Computed values

formula; space group; system; expt.; method; remark; result
intermetallic TaNbCo6; P4/mmm; -; -; revPBE; doubtful: the average over energy may be far from the value at the Fermi level itself, and can even change the other way; density of states within about 0.4 eV of the Fermi level 1.067 states/eV per atom
FePt2Ni5; P4/mmm; Pd substituting for Ni (next to 8 Ni and 4 Pt), 10% Pd; -; DFT-LDA; -; "density of states within about 0.4 eV of the Fermi level 1.292 states/eV per atom; spin polarisation near the Fermi level -32.93 %; net spin moment of the cell 12.35 μB; largest spin moment on one atom 2.799 μB"
CsRb3; Fm-3m; -; -; DFT (PBEsol); -; density of states within about 0.4 eV of the Fermi level 0.948 states/eV per atom
TaWMoS6 (tantalum tungsten molybdenum sulfide); P3m1; Te(S) (site 4 of 6), site fraction 1/24; -; r²SCAN+D3(BJ)-ATM; -; density of states within about 0.4 eV of the Fermi level 0.239 states/eV per atom
TiCo2NiSi5; Imm2; Zr substituting for Ti, 1 in 4; -; DFT (r2SCAN); -; density of states within about 0.4 eV of the Fermi level 0.361 states/eV per atom
IrO2; P42/mnm; -; -; DFT (PBEsol); -; density of states within about 0.4 eV of the Fermi level 0.466 states/eV per atom
TaWN2; Pmm2; O substituting for N (next to 6 Ta), 1 in 12; -; r²SCAN+D3(BJ); -; density of states within about 0.4 eV of the Fermi level 0.415 states/eV per atom
In5N2P3; Cm; -; -; DFT (r2SCAN); -; density of states within about 0.4 eV of the Fermi level 0.081 states/eV per atom
Pd8SnPb3Ge4 (palladium tin lead germanide); Cm; -; -; DFT (PBE); -; "density of states within about 0.4 eV of the Fermi level 0.357 states/eV per atom; energy of mixing from Pd2SnGe and Pd2PbGe in the Pmn21 structure 3.097 meV/atom"
Zr3CN2; P-3m1; Ta substituting for Zr (next to 6 N), 1 in 12; -; DFT (r2SCAN); -; density of states within about 0.4 eV of the Fermi level 0.283 states/eV per atom
intermetallic MgNi2Ga; Fm-3m; In(Mg), site fraction 1/8; -; DFT (PBEsol); -; density of states within about 0.4 eV of the Fermi level 0.570 states/eV per atom
KMnAs (potassium manganese arsenide); P4/nmm; -; ordered moment 4.03 μB (powder, for Mn, 14 K, neutron diffraction); DFT (PBE); -; "density of states within about 0.4 eV of the Fermi level 0.099 states/eV per atom; largest spin moment on one atom 3.823 μB"
YbC6; P63/mmc; neutral Yb vacancy, 56-atom cell; -; RPBE; -; density of states within about 0.4 eV of the Fermi level 0.207 states/eV per atom
double perovskite Ba2MgReO6; -; -; -; DFT (PBE); doubtful; "density of states within about 0.4 eV of the Fermi level 0.344 states/eV per atom; spin polarisation near the Fermi level 60.20 %"
Mo1 S2 Se2 Ta1; P-6m2; P(S), site fraction 1/8; -; r²SCAN+D3(BJ); -; density of states within about 0.4 eV of the Fermi level 0.367 states/eV per atom
intermetallic Fe3Pt2Pd3Ni4; P2/m; Cu(Ni) (next to 4 Fe, 2 Ni, 3 Pd and 3 Pt), Cu doping level: 25%; -; DFT-LDA; -; "density of states within about 0.4 eV of the Fermi level 0.958 states/eV per atom; spin polarisation near the Fermi level -53.95 %; net spin moment of the cell 12.99 μB; largest spin moment on one atom 3.067 μB"